Computed values

triclinic C₁₀H₇P₃ (space group P1̄)
functional: r²SCAN+D3(BJ)
volume per atom: 12 Å³/atom

HfSe2 (space group Pnma)
functional: PBEsol
volume per atom: 20 Å³/atom

tetragonal PtCo₂Ni₉ (space group P4/mmm), pressure: 4 GPa
functional: HSE06
remark: doubtful: the cell isn't fully relaxed
volume per atom: 11 Å³/atom

Sn5S2Se2Te (space group R3m)
functional: MS0
volume per atom: 27 Å³/atom

tetragonal Ti₅Fe₄Au (space group P4/mmm)
functional: PBEsol
volume per atom: 13 Å³/atom

Sc2TiO5 (space group Cmcm)
functional: PBEsol
volume per atom: 12 Å³/atom

orthorhombic Au₂GaSn₂ (space group Cmc2₁), uniaxial [010] strain of +2.4%
functional: r²SCAN
volume per atom: 24 Å³/atom

H4FeO2Cl2 (space group C2/m), +3% uniaxial strain along [001]
functional: PBEsol
volume per atom: 12 Å³/atom
experiment: unstrained H4FeO2Cl2 (C2/m): volume 12.06 Å³/atom (diffraction)

monoclinic ZnHg₄Se₂Te₃ (space group Cm)
functional: PET-MAD-S 1.6 (machine-learned potential)
volume per atom: 31 Å³/atom

orthorhombic RuPtCuAl₃ (space group Cmmm)
functional: PET-OMat-S (machine-learned potential)
volume per atom: 14 Å³/atom

hexagonal Hf₆CuTeSe (space group P6̄)
functional: PBEsol
volume per atom: 19 Å³/atom

trigonal Bi₄As₂Se₃ (space group P3̄m1), uniaxial [11̄00] strain of -1.5%
functional: r²SCAN+D3(BJ)
volume per atom: 28 Å³/atom